Computed values

crystal; symmetry; system; measured; method; remark; result
WMo3O8; P-6m2; +1% uniaxial strain along [1-100]; -; LDA; -; calculated smallest direct gap 1.209 eV
tetragonal PbTiO3; P4mm; uniaxial strain ε = +1.5% along [110]; -; GW (G0W0@LDA); -; calculated smallest direct gap 3.508 eV
B2 ZnTi; Pm-3m; -; -; PBEsol; -; volume 14.9 Å³ per atom
AlN; -; -; band gap 6.0 eV (hexagonal); PBE+SOC; -; calculated band gap 4.03 eV
rhombohedral ordered SnS0.5Se0.5; R-3m; (11-20) plane strained biaxially by -0.5%; -; PBEsol; without LO-TO splitting; highest zone-center phonon frequency 183 cm⁻¹
hexagonal CsCoCl3; P63/mmc; -; volume 27.09 Å³/atom (diffraction); PBE; -; volume 28.1 Å³ per atom
rhombohedral Be3MgS3Se; R3m; -; -; PET-OMat-S (machine-learned potential); -; "shear modulus (Hill average) 39.29 GPa; Young's modulus (Hill average) 99.95 GPa; elastic constant C11 133.5 GPa; elastic constant C12 38.85 GPa; elastic constant C13 35.14 GPa; elastic constant C33 176.1 GPa"
h-WO3; P6/mmm; at p = 8 GPa; -; PBEsol; -; enthalpy relative to the P4/ncc structure 111.5 meV/atom
MnCoSb2As2; Pm; -; -; PBE; -; "shortest distance from Co to its first shell of neighbours 2.362 Å; longest distance from Co to its first shell of neighbours 2.578 Å"
hexagonal GeTe; P63mc; -; GeTe (R3m): optical gap 0.8 eV (crystalline, approximate absorption edge, probably Burstein-shifted above the true gap); GW (G0W0@LDA); -; calculated band gap 0.45 eV
orthorhombic PbSiCSn; Pmm2; uniaxial strain ε = -1% along [010]; -; rev-vdW-DF2; -; "longest distance from Si to its first shell of neighbours 1.834 Å; mean transverse strain 0.144 %"
trigonal ScInTe3; P3m1; -; -; PBE+D3(BJ); doubtful: the gap is so narrow that the bands may be inverted; hole mass (harmonic mean over directions) 0.616 m_e